Computed values

crystal; space group; case; experiment; theory; remark; result
Co5Pd3; P-6m2; -; -; MACE-MPA-0 (machine-learned potential); without LO-TO splitting; top optical phonon 237 cm-1
Cs4GaVAs4; I222, No. 23; -2.4% biaxial strain in the (010) plane; -; GGA-PBEsol; -; "density of states within about 0.2 eV of the Fermi level 0.174 states/eV per atom; largest spin moment on one atom 0.007 μB; energy relative to the unstrained cell 4.971 meV/atom; mean in-plane stress, positive in tension -0.966 GPa"
YSc3InN5; R3m, No. 160; -; -; GGA-PBEsol; -; energy of formation -1.56 eV/atom
Si6CGe5; P3m1; at 6 GPa; -; GGA-PBE; -; volume 18.9 Å³/atom
Pb2TiMnO6; P4/mmm, No. 123; -; -; PBE+U; -; "density of states within about 0.2 eV of the Fermi level 0.225 states/eV per atom; spin polarisation near the Fermi level 55.20 %; largest spin moment on one atom 3.340 μB"
Sc2Te3; -; sheet; -; GGA-PBE; -; lowest optical phonon at the zone centre (negative if imaginary) 45.30 cm⁻¹
NaLaSn2O6; Fm-3m, No. 225; -; -; GGA-PBE; -; volume 13.5 Å³/atom
Na3SbS4; I-43m, No. 217; -; -; GGA-PBE; doubtful; mean electron mass 0.40 m_e
Cd2SSe; P3m1; +1% uniaxial strain along [0001]; -; GGA-PBE; without LO-TO splitting; top optical phonon 245 cm-1
SnGe6Si; R3m; +1% biaxial strain in the (11-20) plane; -; GFN1-xTB (tight binding); -; volume 25.3 Å³/atom
InGaAl2O6; Pm, No. 6; -; -; r²SCAN; -; calculated smallest direct gap 3.179 eV
rock-salt MgO; -; -; volume 9.34 Å³/atom (300 K, diffraction); GGA-PBE; -; volume 9.6 Å³/atom
PbBeS2; R-3m, No. 166; -; -; SevenNet-l3i5 (machine-learned potential); -; lowest optical phonon at the zone centre (negative if imaginary) -288.2 cm⁻¹
ZnSiO3; Imm2, No. 44; -2% biaxial strain in the (010) plane; -; GGA-PBEsol; doubtful; energy relative to the unstrained cell 12.96 meV/atom
AlBP2; P-6m2; -; -; r2SCAN+SOC; -; calculated smallest direct gap 0.672 eV
W3MoS2Se6; P3m1; -; -; GFN1-xTB (tight binding); -; calculated band gap 1.13 eV
YSc2GaN4; P4/mmm, No. 123; +0.75% biaxial strain in the (001) plane; -; GGA-PBE; -; mean electron mass 0.23 m_e
FeCoPtPd; Pmmm, No. 47; -; -; EAM (force field); -; volume 13.0 Å³/atom
MnCoPdNi; Pmmm, No. 47; +1% biaxial strain in the (001) plane; -; GGA-PBEsol; -; "density of states within about 0.2 eV of the Fermi level 1.228 states/eV per atom; spin polarisation near the Fermi level -16.69 %; largest spin moment on one atom 3.189 μB; energy relative to the unstrained cell 1.423 meV/atom; mean in-plane stress, positive in tension 2.180 GPa"
B2 WMo; -; -; -; GGA-PBEsol; -; "density of states within about 0.2 eV of the Fermi level 0.521 states/eV per atom; mean Fermi velocity 6.400 10⁵ m/s"
HfZrRe2Si2; P-62m, No. 189; -; -; revTPSS; -; density of states within about 0.4 eV of the Fermi level 0.258 states/eV per atom
Au2C3I; R-3m, No. 166; -; -; GGA-PBEsol; -; energy of formation 1.60 eV/atom
Pb2TiNbO6; P4/mmm, No. 123; -; -; AM05; doubtful; net moment 0.00 μB/atom
TiSiO4; Cmmm; +0.5% biaxial strain in the (001) plane; -; PET-OMat-S (machine-learned potential); without LO-TO splitting; top optical phonon 821 cm-1
MgZn4Se3Te2; R3m; -; -; PET-OMat-S (machine-learned potential); -; bulk modulus 47 GPa
InAl2N2As; Imm2, No. 44; -; -; GGA-PBEsol; -; calculated band gap 0.00 eV
Hg3ZnTe4; P-4m2, No. 115; -; -; AM05; -; energy of formation -0.16 eV/atom
TiRuTe; F-43m; -; -; GGA-PBE; -; mean electron mass 0.65 m_e
Mo2S3Se; Cm; -; -; PBE+D3(BJ); -; "lattice constant a 12.29 Å; lattice constant b 3.184 Å; lattice constant c 5.509 Å; density 5.718 g/cm³; mean distance to the nearest neighbour 2.418 Å; β of the conventional cell 98.46 °"
Nb2CN; P4/mmm, No. 123; +1.5% uniaxial strain along [100]; -; PET-OMat-S (machine-learned potential); -; volume 11.3 Å³/atom
InGaPAs; P-4m2, No. 115; +1.5% biaxial strain in the (001) plane; -; GGA-PBEsol; -; lowest optical phonon at the zone centre (negative if imaginary) 49.93 cm⁻¹
HfV; P-6m2; -; -; GGA-PBE; -; "density 10.19 g/cm³; mean distance to the nearest neighbour 2.868 Å; lattice constant a 3.105 Å; lattice constant c 4.478 Å; mean distance from the V site to its 12 nearest neighbours 2.987 Å"